Simulation summary

crystal  symmetry  case  expt.  functional  remark  result
Cu3Si  Pm-3m  (311) surface, 9.7 Å film  -  DFT-PBEsol  doubtful  density of states within about 0.2 eV of the Fermi level 0.345 states/eV per atom
Sc2RuSn  P4/mmm  -  -  DFT-r2SCAN  -  volume 20 Å³ per atom
Cd2SnSiAs4  No. 121  -  -  DFT-HSE06  -  density of states within about 0.4 eV of the Fermi level 0.070 states/eV per atom
La3AuS6  P-1  Y substituting for La (7-fold site), 1 in 9  -  DFT-PBEsol  -  substitution energy 0.3 eV
CsRb2LaF6  No. 12  (010) facet, t_film = 10.5 Å  -  DFT-PBEsol  -  surface energy 0.2 J/m²
Ta2O5  Pmmn  Pt substituting for Ta, 25% Pt  -  HLE17  doubtful: the moment doesn't fit the electron count, so bands are partly filled on this k-mesh  net spin moment of the cell 1.286 μB; largest spin moment on one atom 0.630 μB
Cu2SnTe3  No. 44  -  Cu2SnTe3 (phase not stated): formation enthalpy = -118.7 kJ/mol (298 K, EMF)  WC  -  energy of formation 0.0 eV per atom
RbCa2Cl5  No. 71  -  -  DFT-HSE06  -  lattice constant a 4.275 Å; lattice constant b 7.019 Å; lattice constant c 14.78 Å
Mg2Sc3Hf  No. 123  neutral Mg monovacancy (V_{Mg}), 24-site supercell  -  DFT-r2SCAN  -  mean outward shift of the defect site's first shell of neighbours -0.009 Å; largest shift of a host atom 0.047 Å
wurtz-stannite MgCu2SiS4  -  Pt dopant on a Cu site (Pt_{Cu}), doped with 12.5% platinum  undoped MgCu2SiS4 (Pmn21): optical gap = 3.2 eV (at an unstated temperature, by diffuse reflectance)  RS-DDH  -  calculated widest gap near the Fermi level 1.643 eV; calculated gap between filled and empty levels 1.333 eV; net spin moment of the cell 1 μB; largest spin moment on one atom 0.398 μB
TiSn3S4Te4  No. 12  neutral Te monovacancy (V_{Te}) (next to 2 Sn, 1 Te and 1 Ti), 36-site supercell  -  DFT (LDA)  -  density of states within about 0.4 eV of the Fermi level 0.354 states/eV per atom
Sn2OF5  C2/m  Br substituting for O, 1 in 4  -  SOGGA  -  calculated widest gap near the Fermi level 1.554 eV; calculated gap between filled and empty levels 0.000 eV
Ru3Rh3Co2  No. 166  (11-20) facet, t_film = 6.6 Å  -  DFT-PBEsol  -  density of states within about 0.2 eV of the Fermi level 1.457 states/eV per atom; spin polarisation near the Fermi level -10.67 %; largest spin moment on one atom 1.746 μB
stannite Cu2HgGeS4  I-42m  Mn substituting for Cu, 1 in 8  -  TM  doubtful: it includes the strain energy of another functional's geometry  substitution energy 0.2 eV
TaNbCrRu  No. 99  (110) facet, t_film = 4.4 Å  -  DFT-HSE06  doubtful: it includes the strain energy of another functional's geometry  surface energy 2.6 J/m²
TiCu2  No. 194  (10-10) facet, t_film = 8.3 Å  -  DFT-PBEsol  -  net moment 0.4 μB per atom